formula  symmetry  system  method  result  experiment
AgNCO  Cmcm  -0.8% biaxial strain in the (010) plane  RS-DDH  calculated band gap 3.99 eV  unstrained AgNCO (Cmcm): optical gap 4.0 eV (optical)
orthorhombic FeTeSe  Pmn21  -  DFT (r2SCAN)  lattice constant a 3.743 Å; lattice constant b 5.008 Å; lattice constant c 6.013 Å; density 7.733 g/cm³; mean distance to the nearest neighbour 2.447 Å  -